Q: What does EAM (force field) give for the Ni-Cu compound NiCu (I4_1/amd, No. 141)?
A: The volume per atom is 11.3 Å3/atom.

Q: What does PBEsol give for the Mg-Y-Ir compound MgYIr4 (F-43m, No. 216)?
A: The volume per atom is 16.9 Å3/atom.

Q: What does PBEsol give for barium chromium fluoride (BaCrF6) (R-3m, No. 166) (8 GPa)?
A: The volume per atom is 12.4 Å3/atom.
In experiments on BaCrF6 (R-3m) at ambient pressure, the volume is 13.83 Å³/atom (diffraction).

Q: What does mBEEF give for MgMoTeO6 (P312, No. 149)?
A: The volume per atom is 11.9 Å3/atom.
Experimentally, MgMoTeO6 (P21212) has a volume of 13.12 Å³/atom (296 K, diffraction).

Task: estimate the HSE06 result for cesium sodium thallium fluoride (Cs2NaTlF6) (Fm-3m, No. 225).
Answer: volume per atom 18.7 Å3/atom

Q: What does r2SCAN+D4 give for CS14 (R-3m) (at 1.5 GPa)?
A: The volume per atom is 23.2 Å3/atom.
Experiment gives CS14 (R-3m) at ambient pressure a volume of 25.30 Å³/atom (diffraction).

Q: What does r2SCAN give for Na2AsF5 (I4mm, No. 107)?
A: The volume per atom is 13.3 Å3/atom.

Task: estimate the r2SCAN result for Al4GeO8 (C2/m, No. 12) (uniaxial strain ε = +1% along [100]).
Answer: volume per atom 9.9 Å3/atom

Q: What does r2SCAN give for Sc2Au4Cu2B (I4/mmm)?
A: The volume per atom is 16.0 Å3/atom.

Task: estimate the MS0 result for the Zr-Sn compound Zr2Sn (I4/mcm, No. 140).
Answer: volume per atom 22.6 Å3/atom

Task: estimate the TM result for ordered Cd0.25Hg0.25Zn0.5Se (P3m1, No. 156).
Answer: volume per atom 25.4 Å3/atom

Task: estimate the PET-OMat-S (machine-learned potential) result for the Zr-Cr-Ir compound Zr2CrIr (Cmmm, No. 65).
Answer: volume per atom 17.5 Å3/atom

Q: What does HSE06 give for GaSn (C2/m) (remark: doubtful: it relaxed to a cell whose proportions differ from the given one's by over 8%)?
A: The volume per atom is 23.5 Å3/atom.

Task: estimate the PET-OMat-S (machine-learned potential) result for silver cadmium scandium selenide (AgCdScSe3) (Cm, No. 8).
Answer: volume per atom 28.8 Å3/atom

Task: estimate the PET-OMat-S+D3(BJ) (machine-learned potential) result for bismuth indium selenide (BiIn3Se6) (Pm, No. 6).
Answer: volume per atom 25.8 Å3/atom

Task: estimate the r2SCAN+SOC result for Ca4N2HBr (R-3m).
Answer: volume per atom 18.1 Å3/atom

Q: What does PBEsol give for YTeF (C2/m, No. 12)?
A: The volume per atom is 23.6 Å3/atom.

Q: What does r2SCAN give for C3Si7 (Imm2, No. 44)?
A: The volume per atom is 14.3 Å3/atom.

Task: estimate the MACE-MPA-0 (machine-learned potential) result for WV2Cr (P4mm).
Answer: volume per atom 13.7 Å3/atom

Task: estimate the rev-vdW-DF2 result for Sr4Pt (P2/m).
Answer: volume per atom 45.4 Å3/atom

Task: estimate the PET-OMAD-S (machine-learned potential) result for Sn2SiGe3 (Cm, No. 8).
Answer: volume per atom 25.9 Å3/atom

Q: What does PBEsol give for RbLiMgO2 (C2/m)?
A: The volume per atom is 13.8 Å3/atom.

Q: What does BLYP give for Sr2Ca2SbBiO (I4mm, No. 107) (uniaxial strain ε = -1% along [001])?
A: The volume per atom is 29.6 Å3/atom.

Q: What does PET-OMAD-S (machine-learned potential) give for the V-Mo compound VMo (Cmmm, No. 65)?
A: The volume per atom is 14.1 Å3/atom.

Q: What does LDA give for lanthanum tin germanide (LaSn2Ge2) (P-3m1, No. 164)?
A: The volume per atom is 25.4 Å3/atom.

Task: estimate the r2SCAN result for Ca2RhCuGa (Imm2) (at 2 GPa).
Answer: volume per atom 19.9 Å3/atom

Q: What does HSE06 give for Cd3HgZn2Te6 (Cm)?
A: The volume per atom is 33.1 Å3/atom.

Q: What does r2SCAN give for ordered YScSe1.5S0.5 (Pm, No. 6) (-1% isotropic strain within the (001) plane)?
A: The volume per atom is 21.3 Å3/atom.

Task: estimate the r2SCAN result for Ba4H4IBr3 (I4mm, No. 107).
Answer: volume per atom 26.5 Å3/atom

Task: estimate the CAM-B3LYP result for In2GaAlAs4 (R3m).
Answer: volume per atom 25.5 Å3/atom

Q: What does PBEsol give for calcium mercury zinc sulfide (CaHgZnS3) (P3m1, No. 156)?
A: The volume per atom is 24.7 Å3/atom.

Q: What does r2SCAN give for ZrSn3S6Se2 (C2/m, No. 12)?
A: The volume per atom is 24.7 Å3/atom.